Computed values

Within DFT (r2SCAN), Tm2TeS2 (Immm, No. 71) is found to have a density of 7.32 g/cm³ and a states at Fermi level of 0.109 per eV per atom.
Within r2SCAN+U, Nb4Co2O13 (C2/m, No. 12) (spin-restricted) is found to have a density of 4.86 g/cm³.
Ni4MgLi3O8 (P2/m, No. 10) was studied in DFT (r2SCAN) (remark: the magnetic order is undecided), where its net magnetic moment equals 0.31 μB per atom.
NbCl5 (P-1) was studied in r2SCAN+rVV10, where its net magnetic moment equals 0.00 μB per atom.
VLi2F6 (P-31m, No. 162) was studied in r2SCAN+rVV10, where its volume equals 9.7 Å³ per atom.
Lu9Tl2Na3K4O18 (C2/m, No. 12) was studied in r2SCANh, where its net magnetic moment equals 0.00 μB per atom.
Within r2SCAN+U, CrAs2O7 (P-1, No. 2) (element: Li) is found to have a computed band gap once filled with Li of 2.83 eV.
Cs2TlBiSb2 (Pmn21) was studied in r2SCAN+rVV10, where its formation energy equals -0.45 eV per atom.
Within r2SCAN+U+rVV10 fit to orders, CoIBr (I212121, No. 24) (transition: Néel) is found to have a mean-field Néel temperature by the fit to orders of 113 K, a Curie-Weiss temperature by the fit to orders of -113 K, a magnon bandwidth by the fit to orders of 20 meV and a magnon speed by the fit to orders of 8.1 km/s.
MnCaSrSb2 (Cc, No. 9) was studied in DFT (r2SCAN), where its largest altermagnetic splitting equals 0.23 eV, its mean altermagnetic splitting equals 0.030 eV and its lead of the best altermagnetic order over the best other equals 18.4 meV per magnetic atom.
Within a learned potential, on a structure that the potential relaxed and DFT didn't, MnBaO2 (C2/c, No. 15) is found to have a volume by a learned potential, on a structure that it relaxed and DFT didn't of 17.06 Å³ per atom, a formation energy by a learned potential, on a structure that it relaxed and DFT didn't of -2.364 eV per atom and an energy above rivals by a learned potential, on a structure that it relaxed and DFT didn't of 134 meV per atom.
Mg2CdSb2 (P-4m2) was studied in DFT (r2SCAN), where its density equals 4.52 g/cm³, its cohesive energy equals 2.23 eV/atom and its states at Fermi level equals 0.021 per eV per atom.
Ni2SiP3 (Pm, No. 6) was studied in DFT (r2SCAN), where its density equals 4.78 g/cm³, its energy above competing phases equals 63 meV/atom, its cohesive energy equals 4.38 eV/atom and its states at Fermi level equals 0.18 per eV per atom.
Sc2Ta2B5C (Cmcm) was studied in the learned potential PET-MAD, at its own relaxed structure and not DFT's, where its volume in a learned potential, at its own relaxed structure equals 10.43 Å³ per atom, its formation energy in a learned potential, at its own relaxed structures equals -0.866 eV per atom and its energy above rivals in a learned potential, at its own relaxed structures equals 48 meV per atom.
TiRh2PdTe6 (P-31c, No. 163) was studied in DFT (r2SCAN), where its density equals 7.64 g/cm³, its energy above competing phases equals 50 meV/atom, its cohesive energy equals 3.84 eV/atom and its states at Fermi level equals 0.51 per eV per atom.
Within DFT-PBE, Na3TiCl6 (P21/c) is found to have a largest atomic moment of 0.80 μB, a magnetisation of 0.05 T and a lead of parallel spins over the best other order of 0.0 meV per magnetic atom.
B1 yttrium antimonide was studied in r2SCAN+rVV10, where its formation energy equals -1.41 eV per atom. Experiment gives YSb (Fm-3m) a formation enthalpy of -50 kcal/mol, or -1.08 eV/atom (NaCl type).
BaCu2S2 (I4/mmm) was studied in hybrid DFT (HSE06), where its net magnetic moment equals 0.00 μB per atom.
ScFe2Si2 (Pbcm) was studied in DFT-PBEsol, where its net magnetic moment equals 0.00 μB per atom.
NaPt2AlO6 (C2/m) was studied in r2SCAN+rVV10, where its density equals 7.03 g/cm³, its energy above competing phases equals 30 meV/atom and its cohesive energy equals 4.95 eV/atom.
quadruple perovskite Mn4Cu3CaO12 was studied in DFT (r2SCAN), where its shear modulus equals 136 GPa and its Young's modulus equals 340 GPa.
NbAg3Se4 (P-43m, No. 215) was studied in r2SCAN+rVV10, where its volume equals 28.8 Å³ per atom.
Na3CoB2O6 (P-1, No. 2) was studied in DFT (r2SCAN), where its formation energy equals -2.06 eV per atom.
Within DFT (r2SCAN), lithium metaborate (LiBO2) (R32, No. 155) is found to have a volume of 8.5 Å³ per atom. In experiments on LiBO2 (P21/c), the volume is 9.26 Å³/atom (diffraction).